Calculations on rhombohedral YLuO₃ (R32) with optB88-vdW (remark: doubtful: it includes the strain energy of another functional's geometry) yield a formation enthalpy of -3.9 eV/atom.
Calculations on monoclinic ZnCuAg₄ (C2/m) with PBEsol (remark: without LO-TO splitting) yield a highest optical phonon frequency at Γ of 195 1/cm.
Calculations on rhombohedral Ta₂VMo₂ (R3̄m) with BLYP yield an average volume per atom of 17 Å3/atom.
With PBEsol, we obtain for rhombohedral BaCuGe₂ (R3̄m) (using the BaPdGe₂ cell parameters) a c-axis resistivity–mean free path product of 23.99 10⁻¹⁶ Ω m².
Calculations on orthorhombic Rb₂Au₂SeS (Amm2) with optB88-vdW yield a calculated VBM–CBM gap of 1.8 eV.
Experimentally, unstrained CaPtAs (tetragonal noncentrosymmetric CaPtAs type, I41md) has an electron–phonon coupling constant of 0.5 (ceramic, by McMillan's formula, specific heat and Tc). With PBEsol, we obtain for hexagonal CaPtAs (P6̄m2) (using the LaPtAs cell parameters) an ab-plane electron-phonon resistivity at 300 K of 23.30 μΩ-cm, a phonon-limited electrical resistivity ρ_c at 300 K of 79.24 μΩ-cm, a total EPC strength λ of 0.654 and a 300 K electron mean free path of 4.958 nm.
With r2SCAN, we obtain for Be2Zn3CdSe4Te2 (P1) (remark: without LO-TO splitting) a highest optical phonon frequency at Γ of 483 1/cm.
With HSE06, we obtain for trigonal RuMoSi₄C₆ (P3m1) (remark: without LO-TO splitting) a highest optical phonon frequency at Γ of 835 1/cm.
With r2SCAN, we obtain for monoclinic PbSn₂ZnSeS₃ (Cm) a crystal density of 5.425 g cm⁻³, a mean NN distance of 2.510 Å, a cell length a of 15.57 Å, a lattice parameter b of 4.042 Å, a unit cell dimension c of 6.839 Å and a β (conventional cell) of 103.0 degrees.
Calculations on tetragonal Sn₅C₄Ge (I4̄) with PBEsol yield a bulk modulus B_0 of 109 GPa.
With vdW-DF-C09, we obtain for cubic MgHg₃Se₄ (P4̄3m) (remark: doubtful: it includes the strain energy of another functional's geometry) a mixing enthalpy with respect to F4̄3m MgSe and F4̄3m HgSe of 10.65 meV per atom.
Calculations on orthorhombic MgLaNO (Pmc2₁) with LDA yield a calculated VBM–CBM gap of 0.9 eV.
With optB88-vdW, we obtain for orthorhombic HgZn₃Te₄ (Pmm2) (remark: doubtful: it includes the strain energy of another functional's geometry) a formation enthalpy of -0.3 eV/atom.
With r2SCAN, we obtain for tetragonal TaRu₄Al₃ (P4/mmm) a formation enthalpy of -0.8 eV/atom.
Calculations on tetragonal YRh₂Sn (I4/mmm) with HISS yield a density of states N(E) averaged over approximately E_F ± 0.2 eV of 0.230 states/eV per atom, a Fermi velocity averaged over the Fermi surface of 8.328 10⁵ m/s, a Voigt–Reuss–Hill shear modulus of 74.78 GPa, a Young's modulus (Voigt–Reuss–Hill average) of 193.8 GPa, a C11 of 234.2 GPa and a C12 of 119.5 GPa.
Calculations on α-VIr (Cmmm) with PBEsol+DMFT yield a largest persistent d-electron local moment in the paramagnet of 0.284 Bohr magnetons, a largest instantaneous d-shell magnetic moment of 1.840 Bohr magnetons and a quasiparticle mass enhancement factor m*/m_b of 1.335.